{"formula": "Al3GaN4", "sg": "P63mc", "xc": "r2SCAN", "average volume per atom [Å³ per atom]": 10.6}
{"formula": "BaSrMo2O8", "sg": "Pm", "case": "+0.8% biaxial strain in the (100) plane", "xc": "HSE06", "lowest Γ-point phonon frequency excluding acoustic modes (imaginary reported as negative) [1/cm]": 34.93}
{"formula": "MgHfAs2", "sg": "C2/m", "xc": "r2SCAN", "density of states within about 0.4 eV of the Fermi energy [states/eV per atom]": 0.148}
{"formula": "WSSe", "sg": "P-3m1, trigonal", "measured": "WSSe (P3m1): optical gap 1.9 eV (film, 1 layer, 0 K, photoluminescence)", "xc": "evGW0@r2SCAN", "theoretical bandgap energy [eV]": 1.36}
{"formula": "wurtsalt ZnZrN2", "sg": "P3m1, trigonal", "case": "at 2.5 GPa", "xc": "PBEsol", "average volume per atom [Å³ per atom]": 11.9}
{"formula": "SiC", "sg": "Cmmm, orthorhombic", "measured": "SiC (R3m): volume 10.35 Å³/atom (diffraction)", "xc": "MACE-MPA-0+D3(BJ) (machine-learned potential)", "remark": "doubtful: it relaxed to a cell whose proportions differ from the given one's by over 8%", "average volume per atom [Å³ per atom]": 13.0}
{"formula": "vanadium germanide (VGe2)", "sg": "I4/mmm, tetragonal", "xc": "r2SCAN", "density of states within about 0.2 eV of the Fermi energy [states/eV per atom]": 0.410, "mean Fermi velocity ⟨v_F⟩ [10⁵ m/s]": 5.154}
{"formula": "intermetallic BaSrMg4Ag6", "sg": "P6/mmm, hexagonal", "case": "+3% biaxial strain in the (10-10) plane", "xc": "r2SCAN", "unit-cell edge length c [Å]": 9.149, "mass per unit volume [g/cm³]": 5.523, "average nearest-neighbor distance ⟨d_NN⟩ [Å]": 2.952, "shortest Mg–neighbor distance in the first coordination shell [Å]": 2.824, "distance from Mg to its farthest first-shell neighbor [Å]": 2.922, "ε_zz (z normal to the (10-10) plane) [%]": -2.002}
{"formula": "Mg4RhPd2Au", "sg": "R-3m", "case": "-1% uniaxial strain along [0001]", "xc": "PET-MAD-S 1.6 (machine-learned potential)", "lowest Γ-point phonon frequency excluding acoustic modes (imaginary reported as negative) [1/cm]": 75.19}
{"formula": "ordered Sc2In0.5Al0.5", "sg": "P-6m2, hexagonal", "xc": "r2SCAN", "lowest Γ-point phonon frequency excluding acoustic modes (imaginary reported as negative) [1/cm]": 80.72}
{"formula": "HfZrS3Se", "sg": "Pm, monoclinic", "case": "-1% uniaxial strain along [001]", "xc": "PET-OMat-S+D3(BJ) (machine-learned potential)", "remark": "without LO-TO splitting", "highest optical phonon frequency at Γ [1/cm]": 320}
{"formula": "WIrCuAl3", "sg": "P2/m", "xc": "SevenNet-0 (machine-learned potential)", "remark": "doubtful: it relaxed to a cell whose proportions differ from the given one's by over 8%", "arithmetic mean of the Voigt and Reuss shear moduli [GPa]": 45.12, "modulus of elasticity (Hill average) [GPa]": 121.5, "polycrystalline Poisson's ratio ν (Hill average)": 0.346, "longitudinal sound velocity v_l (polycrystalline) [km/s]": 4.781, "aggregate shear-wave velocity V_S [km/s]": 2.320, "Debye temperature from elastic wave velocities [K]": 300.8}
{"formula": "Pt4SiP", "sg": "R-3m, rhombohedral", "xc": "HSE06", "theoretical bandgap energy [eV]": 0.00}
{"formula": "Sr2Cr3As2O2", "sg": "I-4m2, tetragonal", "case": "-3% biaxial strain in the (001) plane", "measured": "unstrained Sr2Cr3As2O2 (I4/mmm): ordered moment 3.34 μB (for Cr, neutron powder diffraction)", "xc": "HSEsol", "density of states within about 0.2 eV of the Fermi energy [states/eV per atom]": 0.249, "spin polarisation of the electronic states near the Fermi level [%]": 30.98, "max. atomic spin moment m_s [μ_B]": 3.484, "energy difference ΔE with respect to the unstrained lattice [meV atom⁻¹]": 18.82, "average in-plane stress (tensile positive) [GPa]": -5.850}
{"formula": "Sr6As3ICl2", "sg": "C2/m, monoclinic", "xc": "PBEsol", "longitudinal sound velocity v_l (polycrystalline) [km/s]": 3.612, "aggregate shear-wave velocity V_S [km/s]": 2.084, "Debye temperature from elastic wave velocities [K]": 217.4}
{"formula": "ordered Si0.5Ge0.5O2", "sg": "I-4m2, tetragonal", "xc": "RPA@r2SCAN", "enthalpy of formation [eV atom⁻¹]": -2.31}
{"formula": "CaNi4S8", "sg": "R-3m", "xc": "HSE06", "density of states within about 0.4 eV of the Fermi energy [states/eV per atom]": 0.595}
{"formula": "Mg3Zn2Se5", "sg": "I-4m2", "xc": "LDA", "average high-frequency dielectric constant": 5.796, "n_avg (long-wavelength limit, mean over directions)": 2.408, "linear birefringence (e-ray index minus o-ray index)": -0.039}
{"formula": "intermetallic TaNi4Cu", "sg": "F-43m, cubic", "xc": "MACE-MPA-0 (machine-learned potential)", "B_0 [GPa]": 225}
{"formula": "rubidium cadmium gallium bromide (RbCdGaBr6)", "sg": "P312, trigonal", "case": "on the lattice of RbCdInBr6", "xc": "PBEsol", "lowest Γ-point phonon frequency excluding acoustic modes (imaginary reported as negative) [1/cm]": 33.13, "average high-frequency dielectric constant": 3.302, "n_avg (long-wavelength limit, mean over directions)": 1.817, "linear birefringence (e-ray index minus o-ray index)": -0.207}
{"formula": "silver zinc indium oxide (AgZn3InO5)", "sg": "P1, triclinic", "xc": "r2SCAN", "B_0 [GPa]": 127}
{"formula": "intermetallic Mn3Pt", "sg": "Pm-3m, cubic", "case": "+3% biaxial strain in the (110) plane", "xc": "AM05", "net magnetic moment μ [μ_B/atom]": 0.46}
{"formula": "sodium molybdenum aluminum fluoride (NaMoAl2F6)", "sg": "Fm-3m, cubic", "case": "on the lattice of NaMoTl2F6", "xc": "r2SCAN", "remark": "without LO-TO splitting", "highest optical phonon frequency at Γ [1/cm]": 528}
{"formula": "Ni2C", "sg": "I4/mcm", "case": "at 8 GPa", "xc": "r2SCAN", "theoretical bandgap energy [eV]": 0.00}
{"formula": "CrB-type CaSi", "measured": "volume 24.22 Å³/atom (diffraction)", "xc": "PBEsol+D3", "average volume per atom [Å³ per atom]": 22.6}
{"formula": "Au2Te2S", "sg": "C2/m, monoclinic", "xc": "r2SCAN", "average distance from the Au site to its first coordination shell [Å]": 2.843}
{"formula": "LaAuAl", "sg": "C2/m", "xc": "MS-PBEl", "density of states within about 0.2 eV of the Fermi energy [states/eV per atom]": 0.603}
{"formula": "titanium molybdenum aluminum nitride (Ti2MoAlN2)", "sg": "Imm2, orthorhombic", "xc": "LDA", "density of states within about 0.2 eV of the Fermi energy [states/eV per atom]": 0.647}
{"formula": "chalcopyrite MgSiP2", "sg": "I-42d, tetragonal", "xc": "r2SCAN", "C33 [GPa]": 89.99, "C44 [GPa]": 57.47, "polycrystalline Poisson's ratio ν (Hill average)": 0.293, "longitudinal sound velocity v_l (polycrystalline) [km/s]": 7.580, "aggregate shear-wave velocity V_S [km/s]": 4.101, "Debye temperature from elastic wave velocities [K]": 495.7}
{"formula": "cobalt niobium vanadium oxide (CoNbVO6)", "sg": "P1, triclinic", "xc": "HSE06", "average volume per atom [Å³ per atom]": 12.2}
{"formula": "ordered ScTe0.5Se1.5", "sg": "P1, triclinic", "case": "-4.5% biaxial strain in the (010) plane, other dimensions held", "xc": "r2SCAN", "average nearest-neighbor distance ⟨d_NN⟩ [Å]": 2.572, "shortest Se–neighbor distance in the first coordination shell [Å]": 2.365, "distance from Se to its farthest first-shell neighbor [Å]": 2.735}
{"formula": "RbLiSO4", "sg": "F-43m, cubic", "xc": "PBEsol+D3(BJ)", "enthalpy of formation [eV atom⁻¹]": -2.00}